| Compound | Space group | System | observed | Theory | V/N [Å³ per atom] |
|---|---|---|---|---|---|
| vacancy-ordered double perovskite cesium hexachloroplatinate | - | uniaxial strain ∥ [111]: +1% | unstrained Cs2PtCl6 (Fm-3m): volume = 29.35 Å³/atom (diffraction) | PET-MAD-S 1.6 (machine-learned potential) | 30.9 |
| Ag3Sb | P-6m2 | - | Ag3Sb (Pmm2): volume = 18.93 Å³/atom (diffraction) | vdW-DF2 | 23.6 |
| Pb₄Zr₄C₅Ge₃ | P3m1 | - | - | rev-vdW-DF2 | 21.2 |
| Al₂CuCo | P4/mmm | uniaxial strain ∥ [001]: -3% | - | MACE-MPA-0 (machine-learned potential) | 12.2 |
| InGa5Se4S2 | Cm | +3.6% biaxial strain in the (100) plane | - | PBE+D3(BJ) | 25.0 |
| GaAlB2N4 | P-6m2 | at 4 GPa | - | PBE+D3(BJ) | 10.3 |
| GaAg₂LuO₄ | P-1 | chemically ordered, C2/m | - | MACE-MPA-0 (machine-learned potential) | 14.1 |
| ordered Ge₀.₇₅Si₀.₂₅ | R3m | (11-20) plane strained biaxially by -1.2% | - | SevenNet-0 (machine-learned potential) | 22.4 |
| TaNbAs2 | Imm2 | +0.8% biaxial strain in the (100) plane | - | r2SCAN | 17.6 |
| willemite-II silicon nitride | - | - | Si3N4 (P63/m): volume = 10.39 Å³/atom (200 K, diffraction) | revPBE | 9.9 |
| HfSnSr₂O₆ | Fm-3m | - | - | MACE-MPA-0 (machine-learned potential) | 13.9 |
| In₂PtLi | Fm-3m | - | - | PBEsol | 17.2 |
| Cd4S3Se | Pmm2 | +1.6% biaxial strain in the (001) plane | - | MACE-MPA-0 (machine-learned potential) | 27.4 |
| In3GaAsP3 | Pmm2 | - | - | PET-OMat-S (machine-learned potential) | 25.8 |
| Hf3SiO8 | Immm | -0.8% uniaxial strain along [010] | - | PBE | 11.4 |
| In4YB3N8 | P3m1 | - | - | MACE-MPA-0 (machine-learned potential) | 12.4 |
| Na6GeO | P-6m2 | - | - | PBEsol | 22.3 |
| WSe3 | Pm-3m | - | - | PBEsol | 29.2 |
| WSSe | P-3m1 | - | - | PBE+D3(BJ) | 18.6 |
| EuLiB₃S₆ | Cc | - | - | PBE+U | 21.5 |
| ZnHg₂Te₃ | Imm2 | uniaxial strain ∥ [010]: +1% | - | PBE | 34.4 |
| gold dioxide | R-3m | - | - | rev-vdW-DF2 | 12.7 |
| ZnScGaC2 | P-4m2 | - | - | LDA | 13.2 |
| Ni₃Pd | Fm-3m | pressurized to 3 GPa | - | MEAM (force field) | 11.9 |
| VNbTi₂N₄ | R3m | (10-10) plane strained biaxially by +3% | - | MACE-MPA-0 (machine-learned potential) | 10.0 |
| Pd₃Co₃FeMn | P4mm | (001) plane strained biaxially by -0.8% | - | MACE-MPA-0 (machine-learned potential) | 13.3 |
| In₃PSb₂ | I-4m2 | (001) plane strained biaxially by +1.5% | - | WC | 31.7 |
| SnHfSr₂Se₆ | P4/mmm | pressurized to 2.5 GPa | - | PBEsol | 26.9 |
| ordered In₀.₈Al₀.₂As | I-4m2 | uniaxial strain ∥ [100]: -0.8% | - | PBE+D3 | 27.8 |
| In2GaP3 | I-4m2 | - | - | PBE | 24.5 |
| silica | C2 | - | SiO2 (P3221): volume = 12.55 Å³/atom (diffraction) | BKS (force field) | 17.6 |
| In3AlN4 | Pm | +3% biaxial strain in the (001) plane | - | GFN1-xTB (tight binding) | 16.6 |